Calculated properties

OFR2 gives La$_{3}$RuZn$_{2}$ in P4/mmm, tetragonal (-2.4% biaxial strain in the (001) plane) an atomic volume of 23.9 Å³/atom.
PET-OMAD-S (machine-learned potential) gives Li2BeS2 in Ibam an atomic volume of 14.4 Å³/atom.
optB88-vdW gives B$_{2}$Ir$_{2}$La in Fddd, orthorhombic an atomic volume of 15.6 Å³/atom.
HSE06 predicts that Co$_{3}$ScTi$_{2}$ in P4/mmm, tetragonal has an atomic volume of 13.6 Å³/atom.
r2SCAN+D3(BJ)-ATM gives MgCdZn2SeS3 in Cm an atomic volume of 22.2 Å³/atom.
HISS predicts that RuCu8 in I4/mmm (at 9 GPa) has an atomic volume of 11.5 Å³/atom.
r2SCAN gives the cesium potassium aluminum chloride Cs2KAlCl6 in Fm-3m an atomic volume of 30.1 Å³/atom.
HSE06 gives GeSi$_{3}$TiZr in C2, monoclinic an atomic volume of 15.6 Å³/atom.
HSE06 predicts that Mn3Ga2Al in Cmmm (remark: doubtful) has an atomic volume of 16.1 Å³/atom.
vdW-DF-cx gives AgTeF6 in Fm-3m (+0.8% biaxial strain in the (111) plane) an atomic volume of 20.3 Å³/atom.
PBEsol gives CN$_{2}$NbTa$_{5}$ in P3m1, trigonal an atomic volume of 13.4 Å³/atom.
r2SCAN+D3(BJ)-ATM+SOC predicts that Mo$_{4}$NbTi in Cmm2, orthorhombic has an atomic volume of 15.9 Å³/atom.
PET-MAD-S 1.6 (machine-learned potential) predicts that D019 InTi$_{3}$ has an atomic volume of 18.0 Å³/atom.
r2SCAN gives MgSiO$_{3}$ (magnesium metasilicate) in Pm$\bar{3}$m, cubic an atomic volume of 8.5 Å³/atom. When MgSiO3 (Pbca) is measured, the volume is 10.39 Å³/atom (diffraction).
MACE-MPA-0 (machine-learned potential) gives CN$_{4}$Zr$_{2}$ in P$\bar{3}$m1, trigonal an atomic volume of 12.8 Å³/atom.
HSE06 predicts that Ag$_{2}$LaSb$_{2}$Sr in P$\bar{3}$m1, trigonal has an atomic volume of 27.9 Å³/atom.
r2SCAN+SOC predicts that Ca$_{3}$GaZn$_{2}$ in P4/mmm, tetragonal (-1% biaxial strain in the (100) plane) has an atomic volume of 24.1 Å³/atom.
MS1 predicts that CuPdScY in F$\bar{4}$3m, cubic has an atomic volume of 19.4 Å³/atom.
PBEsol gives MoN$_{6}$W$_{5}$ in P$\bar{6}$m2, hexagonal an atomic volume of 10.0 Å³/atom.
r2SCAN+SOC predicts that N$_{2}$Ru$_{2}$TiV in Imm2, orthorhombic has an atomic volume of 11.2 Å³/atom.
LDA predicts that Cd$_{3}$S$_{3}$SeZn in Pm, monoclinic has an atomic volume of 23.1 Å³/atom.
N12 gives AlAs$_{3}$Ga$_{2}$ in I$\bar{4}$m2, tetragonal (+2% biaxial strain in the (001) plane) an atomic volume of 22.9 Å³/atom.
LDA predicts that MnGe (manganese monogermanide) in P6/mmm, hexagonal has an atomic volume of 14.1 Å³/atom.
r2SCAN+D3(BJ)+SOC predicts that As$_{4}$HgSn$_{2}$Zn in I$\bar{4}$, tetragonal has an atomic volume of 26.3 Å³/atom.